Calculated properties

We ran PBEsol, for the best-conducting or the mean polarisation on La₂Te (space group R3̄m, #166) (wavelength: 633, thickness: 10) (remark: above a zero of ε1 at 2.24 eV that is too damped to count) and found that its lowest plasmon energy (best-conducting or mean polarization) is 5.95 eV.

When Ga₃ZnTh₄ (space group Imm2, #44) is calculated with r²SCAN, with independent particles, the k_film(193 nm) is 2.16, the real part of the film's complex refractive index at 193 nm is 1.68 and the thickness giving an optical density (OD) of 3 at a wavelength of 193 nm is 50 nm.

When PdTa (space group P4/nmm, #129) is calculated with the Boltzmann equation for a metal (r²SCAN, scaled by Ziman's formula, with PBEsol's spin-orbit correction), the phonon-limited electrical resistivity at 77 K from the Ziman formula is 2.65 μΩ cm.

When Ba4InSbO8 (space group Cmmm) is calculated with r²SCAN, the magnetic moment per atom is 0.00 μ_B/atom.

When CrMgF₆ (space group R3̄, #148) is calculated with r²SCAN, the rigidity modulus is 36 GPa and the Young's modulus E is 76 GPa.

We ran r²SCAN on RhMnGe₄ (space group I4/mcm, #140) and found that its atomic volume is 16.3 Å^3/atom.

We ran HSE on PdBaS₂ (space group Cmcm, #63) and found that its atomic volume is 25.9 Å^3/atom.

We ran TASK on Zn₄MgSe₅ (space group P3m1, #156) and found that its theoretical energy gap is 2.96 eV.

We ran r²SCAN on Y3Pd2 (space group R-3) and found that its density is 6.49 g/cm^3, its formation energy ΔEcp relative to the most competing phases is 12 meV/atom, its energy of cohesion is 4.85 eV per atom and its N(EF) is 1.04 per eV per atom.

In experiments on AlLiSi (F-43m), the volume is 17.38 Å³/atom (diffraction). When half-Heusler AlLiSi is calculated with r²SCAN, the atomic volume is 17.3 Å^3/atom.

When the CuTi₂Si₂ (001) surface (space group C2/m, #12) is calculated with r²SCAN, the work function φ is 4.84 eV.

When LuNaO₂ (space group R3̄m, #166) (temperature: 300) is calculated with Boltzmann equation in the hybrid HSE06, the direction-averaged lattice thermal conductivity κ_lat at 300 K from the HSE06 phonon BTE is 9.92 W/(m K), the HSE06-BTE phonon thermal conductivity at 300 K, minimised over all directions is 4.34 W/(m K), the highest-to-lowest directional ratio of lattice thermal conductivity κl at 300 K obtained by solving the BTE with HSE06 is 2.93, the phonon ⟨Γ/ω⟩ at 300 K (HSE06, BTE) is 2.45 % and the relative weight of the Wigner coherence term in κ_lat at 300 K (BTE with the HSE06 hybrid functional) is 1.90 %.